Task: estimate the r2SCAN meta-GGA result for Ag2S (Pn-3m).
Answer: volume 26.0 Å³ per atom
As measured, Ag2S (P21/c) has a volume of 18.95 Å³/atom (diffraction).

Task: estimate the GGA-PBE result for O₄SnZr (No. 65).
Answer: lowest optical phonon at the zone centre (negative if imaginary) 128.5 cm⁻¹, mean electronic relative permittivity 4.738 and long-wavelength refractive index (mean over directions) 2.177

Q: What does revTPSS give for As₂Ca₄Se (No. 187) (remark: doubtful: it includes the strain energy of another functional's geometry)?
A: The formation energy is -1.14 eV per atom.

Q: What does DFT-LDA give for FeB-type HfSi?
A: The density is 10.47 g/cm³, the mean distance to the nearest neighbour is 2.552 Å, the lattice constant a is 6.785 Å, the lattice constant b is 3.733 Å, the lattice constant c is 5.171 Å and the mean distance from the Hf site to its 7 nearest neighbours is 2.716 Å.
In experiments on HfSi (Pnma), the density is 10.28 g/cm³ (X-ray) and a = 6.889, b = 3.772, c = 5.223 Å (diffraction, on the paper's own axes).

Task: estimate the r2SCAN meta-GGA result for eta-Cu₂In (No. 194).
Answer: formation energy 0.06 eV per atom
Measurements on Cu2In (P63/mmc) find a formation enthalpy of -24 kJ/mol (η).

Task: estimate the HSE06@PBE result for Ga₃NP₂ (No. 9) (under uniaxial strain of -2.4% in the [010] direction).
Answer: calculated smallest direct gap 1.815 eV

Task: estimate the DFT-LDA result for IrCo6 (Cmcm) (remark: doubtful: it includes the strain energy of another functional's geometry).
Answer: formation energy 0.32 eV per atom

Task: estimate the HSE06@PBE result for MgO₂Zn (No. 156).
Answer: calculated band gap 3.42 eV
Measurements on MgO2Zn (alloy, P63mc) find a band gap of 4.5 eV (film).

Task: estimate the SevenNet-l3i5 (machine-learned potential) result for AuO₂Sb (No. 99).
Answer: formation energy -0.44 eV per atom

Task: estimate the RPBE result for Fe (No. 225) (remark: doubtful).
Answer: bulk modulus 265 GPa
As measured, Fe (Im-3m) has a bulk modulus of 165 GPa.

Task: estimate the DFT-LDA result for SrRuO3 (I4/mcm) (+2.4% uniaxial strain along [110]).
Answer: net magnetic moment 0.10 μB per atom
Measurements on unstrained SrRuO3 (perovskite) find a saturation moment per atom of 0.32 μB (approximate, ground state).

Q: What does GGA-PBEsol give for BiMg₂N₄Ta (No. 119)?
A: The density of states at the Fermi level is 0.095 states/eV per atom.

Q: What does r2SCAN meta-GGA give for HgSeTe₂Zn₂ (No. 119)?
A: The volume is 28.5 Å³ per atom.

Q: What does revPBE give for CoNiSi₂ (No. 4) (under uniaxial strain of -1% in the [100] direction)?
A: The density of states within about 0.2 eV of the Fermi level is 0.403 states/eV per atom.

Task: estimate the GGA-PBEsol result for NbRhCoAg (Pmmm).
Answer: density of states within about 0.2 eV of the Fermi level 0.254 states/eV per atom and mean Fermi velocity 3.707 10⁵ m/s

Q: What does GGA-PBE give for AgInOSe (P3m1)?
A: The volume is 21.5 Å³ per atom.